Compound	Space group	System	Theory	Remark	Result	observed
YTaO4	Cmmm	-	GW (G0W0 from PBE)	-	theoretical band gap 4.28 eV	YTaO4 (phase not stated): optical gap = 5.0 eV (luminescence excitation spectrum)
CdSnO₂	P4mm, no. 99	-	vdW-DF	-	formation energy -1.13 eV atom⁻¹	-
LiScN₂Cl₂	P2₁/c, no. 14	-	LDA	-	average DOS within approximately ±0.4 eV of the Fermi level 0.351 states/eV per atom	-
Ta2Mo2S7Se	P3m1	-0.75% biaxial strain in the (0001) plane	PBE+D3(BJ)	-	cell length a 3.219 angstrom; length of lattice vector c 24.24 angstrom; calculated density 6.545 g/cm^3; average nearest-neighbor distance 2.439 angstrom; shortest Se–X distance (X in the first shell) 2.525 angstrom; longest center-to-vertex distance in the Se coordination polyhedron 2.525 angstrom	-
MnCo3PtNi3	P-4m2	-	WC	-	net magnetic moment μ 1.12 μB/atom	-
Bi₂ScAlO₆	P6̄m2, no. 187	-	PBEsol	-	calculated density 7.116 g/cm^3; average nearest-neighbor distance 2.045 angstrom; cell length a 3.574 angstrom; length of lattice vector c 12.36 angstrom; avg. NN distance at the Bi site (6 neighbors) 2.364 angstrom	-
RbNaPb₂Cl₆	P4/mmm, no. 123	at a pressure of 6 GPa	LDA	-	calculated density 4.425 g/cm^3; average nearest-neighbor distance 2.791 angstrom; shortest Cl–X distance (X in the first shell) 2.627 angstrom; longest center-to-vertex distance in the Cl coordination polyhedron 2.752 angstrom; ΔV/V_0 -16.75 %	-
spinel MnIn₂O₄	-	-	r2SCAN	-	net magnetic moment μ 0.00 μB/atom	-
Hf₂ZrMoO₈	Amm2, no. 38	-	mBJ	doubtful	electron band mass 1.92 mₑ	-
Sr₂TiSnO₆	P4/mmm, no. 123	lattice parameters set to Ba₂TiSnO₆ values	LDA	doubtful	hole conductivity effective mass (directional harmonic mean) 1.112 mₑ	-
Cs2SnBr6	Fm-3m	on the lattice of Cs2SnI6	PBEsol	-	polycrystalline longitudinal elastic wave velocity v_l 0.951 km s⁻¹; polycrystalline transverse sound velocity 0.519 km s⁻¹; Debye temperature from elastic constants 49.27 K	-
ordered Si₀.₅Sn₀.₅	P3m1, no. 156	-	SevenNet-0 (machine-learned potential)	-	atomic volume 27.2 A^3/atom	-
Cs₄BaBr₆	R3̄c, no. 167	uniaxially strained by +3.6% along [112̄0]	PBEsol	-	electron band mass 0.35 mₑ	-
Mo₂Co	Fm3̄m, no. 225	at a pressure of 2.5 GPa	LDA	not the ground state; doubtful	maximum site-projected spin moment 0.001 μB	-
K2TaCl6	Fm-3m	at 0.5 GPa	PBEsol	-	cell length a 9.687 angstrom; calculated density 3.448 g/cm^3; average nearest-neighbor distance 2.617 angstrom; shortest Ta–X distance (X in the first shell) 2.386 angstrom; longest center-to-vertex distance in the Ta coordination polyhedron 2.386 angstrom; ΔV/V_0 -2.875 %	K2TaCl6 (Fm-3m) at ambient pressure: a = 9.993 Å (293 K, diffraction); K2TaCl6 (phase not stated) at ambient pressure: density = 3.017 g/cm³
CaYCo₄O₇	C2, no. 5	-	r2SCAN	-	maximum site-projected spin moment 2.670 μB	-
ZrTi2Si2Ge	Cmmm	-0.75% uniaxial strain along [100]	rev-vdW-DF2	-	atomic volume 16.4 A^3/atom	-
AgLi₆BiO₆	R3̄m, no. 166	-	MACE-MPA-0 (machine-learned potential)	-	lowest optical-branch frequency at the BZ center (negative for an imaginary mode) -84.41 cm^-1	-
GeSi₂O₆	C2, no. 5	uniaxially strained by +3% along [100]	PBE	-	longest center-to-vertex distance in the Ge coordination polyhedron 1.757 angstrom; average transverse strain -0.559 %	-
Cs₄HFBr₂	Cmmm, no. 65	-	SevenNet-0 (machine-learned potential)	-	atomic volume 40.1 A^3/atom	-
ZrOs	Pm-3m	-	PBEsol	-	atomic volume 17.1 A^3/atom	volume = 17.37 Å³/atom (diffraction)
TiTaNb₄N₆	P3m1, no. 156	-	PET-OMat-S (machine-learned potential)	-	atomic volume 10.9 A^3/atom	-
In₃N₂As	Imm2, no. 44	ε_biax = -1% in the (001) plane	SevenNet-l3i5 (machine-learned potential)	-	strain energy E_s 1.002 meV atom⁻¹; mean in-plane stress (negative in compression) -0.822 GPa	-
YAlN₂	P4/mmm, no. 123	-	GW (G0W0 from PBE)	-	theoretical band gap 1.20 eV	-
In₆Se₇	P2₁/m, no. 11	-	LDA	doubtful: it includes the strain energy of another functional's geometry	formation energy -0.47 eV atom⁻¹	-
YCr4B4	Ccce	-	PBE	-	formation energy -0.21 eV atom⁻¹	-
zinc metastannate	R3c, no. 161	ε_biax = +1% in the (0001) plane	HSE06@PBE	-	theoretical lowest direct bandgap 2.682 eV	unstrained ZnSnO3 (R3c): band gap = 3.4 eV
ordered GaSe₀.₅S₀.₅	P6̄m2, no. 187	-	PET-MAD-S 1.6+D3(BJ) (machine-learned potential)	-	G_H 21.42 GPa; isotropic Young's modulus in the Voigt–Reuss–Hill (VRH) scheme 53.61 GPa; second-order elastic constant C11 109.1 GPa; second-order elastic constant C12 30.87 GPa; second-order elastic constant C13 10.32 GPa; second-order elastic constant C33 42.75 GPa	-
CdSn₃O₄	Pm3̄m, no. 221	lattice parameters set to CdNi₃O₄ values	PBEsol	-	average nearest-neighbor distance 2.166 angstrom; avg. NN distance at the Sn site (6 neighbors) 2.166 angstrom	-
Hf₂NbVO₈	Cmm2, no. 35	-3% uniaxial deformation along [100], cell otherwise fixed	PBEsol	-	net magnetic moment μ 0.17 μB/atom	-
LiInO2	I41/amd	+2% uniaxial strain along [001]	PBE	-	strain energy E_s 0.762 meV atom⁻¹; σ_uniaxial (tensile > 0) 1.032 GPa	-
Sc3CoB2C2	Imm2	-	PBEsol	-	average DOS within approximately ±0.2 eV of the Fermi level 0.646 states/eV per atom	-